Calculated properties

| Compound | Space group | System | observed | Method | Remark | Result |
|---|---|---|---|---|---|---|
| HfSnS3Se | P3m1 | Zr substituting for Hf, 1 in 4 | - | HSE06@PBE | - | computed widest DOS gap near the Fermi level E_F 1.180 eV; computed highest occupied to lowest unoccupied eigenvalue gap 1.180 eV |
| ilmenite-type TiZnO3 | - | (11-20) slab, t_film = 10.1 Å | bulk TiZnO3 (R-3): band gap = 3.06 eV | GGA-PBE | - | computed direct gap E_g,dir 2.718 eV |
| B4N3P | P3m1 | (11-20) slab, t_film = 4.0 Å | - | DFT-LDA | - | electron affinity χ 5.05 eV |
| Y8BiSb3S6 | P-6m2 | - | - | GGA-PBEsol | - | formation energy from the elements -1.54 eV per atom |
| ScYN2 | C2/m | (010) slab, t_film = 8.3 Å | - | DFT-LDA | - | ionisation energy 2.81 eV |
| In3ScBi2Sb2Te12 | - | nanosheet | - | GGA-PBE | - | formation energy from the elements -0.32 eV per atom |
| GaIn2SbAs2 | P3m1 | (11-20) slab, t_film = 8.6 Å | - | GGA-PBEsol | - | electron affinity χ 3.99 eV |
| W | - | - | - | GGA-PBEsol | - | density of states within about 0.4 eV of the Fermi energy 0.473 states/eV per atom |
| In3PAsSb | P3m1 | (11-20) surface, 6.5 Å film | - | GGA-PBEsol | - | avg. NN distance r_NN 2.617 Å; slab thickness between the outermost nuclei 5.247 Å; shortest nearest-neighbor distance 2.517 Å |
| Ni2PAs | P-6m2 | (11-20) surface, 7.0 Å film | - | GGA-PBE | doubtful: it includes the strain energy of another functional's geometry | γ_surf 0.66 J m⁻² |
| HfO2 | P42/nmc | (100) surface, 5.3 Å film | HfO2 (phase not stated): electron affinity = 2.7 eV | GGA-PBEsol | - | electron affinity χ 2.13 eV |
| θ-Al2O3 | C2/m | - | volume = 9.37 Å³/atom (diffraction) | GGA-PBE | - | V/N 9.6 A^3/atom |
| NbNaO2 | P63/mmc | - | - | revPBE | - | computed band gap 1.45 eV |
| Sb2SeTe2 | - | nanosheet | - | DFT-LDA | doubtful | electron affinity χ 4.73 eV |
| HfMoN2 | P-6m2 | neutral Mo vacancy, 32-atom cell, from the pure elements | - | PET-MAD-S 1.6 (machine-learned potential) | - | E_f -0.94 eV |
| ordered BeI1.5Br0.5 | Cm | - | - | PBE+D3(BJ) | - | density ρ 4.144 g/cm³; avg. NN distance r_NN 2.302 Å; a-axis length 12.61 Å; b lattice parameter 5.840 Å; lattice parameter c 5.871 Å; ∠(a, c) of the conventional cell 117.4 deg |
| NiCo2Rh | Pmm2 | - | - | r²SCAN | - | density of states within about 0.4 eV of the Fermi energy 0.840 states/eV per atom; degree of spin polarisation around E_F -59.04 %; largest local spin magnetic moment μ_spin 2.080 Bohr magnetons |
| zinc-blende InSb | F-43m | neutral In-on-Sb antisite, 32-atom cell | - | GGA-PBEsol | - | average displacement of first-nearest-neighbor atoms away from the defect site -0.050 Å; maximum host-atom displacement 0.050 Å |
| ordered Zr0.5Ti0.5N | P4/mmm | - | - | GGA-PBE | - | a-axis length 3.152 Å; lattice parameter c 4.436 Å |
| NaCl-type CdS | - | - | CdS (greenockite, P63mc): bulk modulus = 62.7 GPa (single crystal, 298 K, adiabatic) | GGA-PBEsol | - | bulk modulus K 85 GPa |
| Ag2La | Fd-3m | - | - | TPSS | - | density of states within about 0.4 eV of the Fermi energy 0.990 states/eV per atom |
| ordered InP0.5Sb0.5 | P3m1 | (11-20) slab, t_film = 6.7 Å | - | PET-OMat-S+D3(BJ) (machine-learned potential) | - | γ_surf 0.54 J m⁻² |
| vacancy-ordered double perovskite SnCs2Cl6 | - | - | a = 10.35 Å (K2PtCl6 type) | r²SCAN | - | a-axis length 10.47 Å |
| Zr2CN | Pmmm | S_N, biaxially strained by +3% in the (100) plane ({110} in cubic notation), substituted fraction 1/8 | - | GGA-PBEsol | - | a-axis length 3.254 Å; b lattice parameter 3.358 Å; lattice parameter c 4.751 Å; average of the 6 shortest interatomic distances from the doping site 2.505 Å; relative change in volume per atom 1.291 % |